Simulation summary

PBE predicts that TiHfSr2O6 [I4/m, No. 87] (remark: doubtful) has a direction-averaged hole mass mh (harmonic mean) of 1.896 mₑ.
PBEsol predicts that the (010) surface of AlBNP [Cm] (6.1 Å film) has a valence band maximum below the vacuum level of 4.99 eV.
PBE gives the Pb_{In} defect in InHg [R-3m, No. 166] (1 of 16 replaced) a unit-cell edge length a of 3.567 Å, a cell parameter along the c axis of 14.77 Å, a mean distance between the dopant and its 6 nearest neighbours of 3.265 Å and a per-atom volume change ΔV/V0 of 0.341 %.
HSE06+D3(BJ) predicts that the (110) surface of chalcopyrite CdGeAs2 [I-42d] (4.2 Å film) has a theoretical minimum direct band gap of 1.585 eV. When bulk CdGeAs2 (I-42d) is measured, the band gap is 0.57 eV.
LDA predicts that a sheet of BiSbSe3 [R3m] (2 layers) has a valence band maximum below the vacuum level of 5.67 eV.
PBEsol gives the PdFe (11-20) surface [R-3m, No. 166] (4.0 Å thick film) an avg. NN distance rNN of 2.501 Å, a slab thickness between the outermost nuclei of 2.670 Å and a shortest nearest-neighbor distance of 2.294 Å.
WC gives the N_{O} defect (4-fold site) in La2O3 [C2/m, No. 12] (-2.4% biaxial strain in the (10-10) plane, 1/24 doping) (remark: doubtful: it includes the strain energy of another functional's geometry) a substitution energy E_sub of 5.43 eV.
rev-vdW-DF2 predicts that a nanosheet of SnGeSe2 [Pmc2_1, No. 26] (1L nanosheet) (remark: doubtful) has a valence band maximum below the vacuum level of 4.49 eV.
PBEsol gives the Re3N (11-20) surface [P-6m2, No. 187] (8.4 Å thick film) a density of electronic states g(E) within roughly 0.2 eV on either side of the Fermi level of 0.659 states/eV per atom.
AM05 gives the neutral V_{Zr} defect in Ti2ZrN3 [I4/mmm, No. 139] (relative to the pure elements, supercell of 30 atoms) (remark: doubtful: it includes the strain energy of another functional's geometry) a formation energy of 3.88 eV.
LDA predicts that a neutral O vacancy (site 5 of 6) in Be5CdO6 [Cm] (36-atom cell, from the pure elements) has a formation energy of 6.31 eV.
PBE gives the NiPd2RuGe2 (001) surface [P-4m2, No. 115] (13.0 Å thick film) a surface energy σ of 1.15 J m-2.
PBEsol predicts that the N_{C} defect (site 4 of 5) in 15R-SiC (20% N doping) has a unit-cell edge length a of 3.080 Å, a cell parameter along the c axis of 37.27 Å, a mean distance between the dopant and its 4 nearest neighbours of 1.872 Å and a per-atom volume change ΔV/V0 of -1.405 %.
PBE predicts that the neutral V_{Al} defect (site 5 of 5) in Al10MoW [P312, No. 149] (relative to the pure elements, supercell of 36 atoms) (remark: doubtful: it includes the strain energy of another functional's geometry) has a formation energy of 1.71 eV.
PBEsol gives the Al2CS (11-20) surface [R3m, No. 160] (10.4 Å thick film) a theoretical minimum direct band gap of 0.900 eV.
LDA predicts that the GeCSi6 (010) surface [Cm, No. 8] (9.1 Å thick film) has a density of electronic states g(E) within roughly 0.2 eV on either side of the Fermi level of 0.271 states/eV per atom.
r2SCAN predicts that the BaSeO3 (010) surface [P2_1/m, No. 11] (8.5 Å thick film) has a valence band maximum below the vacuum level of 6.21 eV.
LDA gives the GaAlO3 (11-20) surface [R3c, No. 161] (9.7 Å thick film) an avg. NN distance rNN of 1.843 Å, a slab thickness between the outermost nuclei of 9.227 Å and a shortest nearest-neighbor distance of 1.744 Å.
LDA predicts that the neutral Sn_{Ge} defect (next to 4 Ge) in SnGe3 [P-4m2, No. 115] (32-atom supercell) has a density of electronic states g(E) within roughly 0.4 eV on either side of the Fermi level of 0.045 states/eV per atom.
PBE predicts that Ge3Si3N8 [R-3m] has a unit-cell edge length a of 5.691 Å and a cell parameter along the c axis of 14.02 Å.
r2SCAN predicts that a (001) slab of Al2Co (thickness ≈ 8 Å, Ga substituted for the outermost Al) has a magnetization M of 0.43 μB/atom.
MACE-MPA-0 (machine-learned potential) gives Sn2CGe [R3m] a B0 of 73 GPa.
PBE gives NbMoN2 [P-6m2] (remark: without LO-TO splitting) an ω_max(Γ) of 613 cm-1.
PBEsol predicts that the ZnBeO2 (110) surface [I-42d, No. 122] (9.1 Å thick film) (remark: doubtful: it includes the strain energy of another functional's geometry) has a surface energy σ of 1.55 J m-2.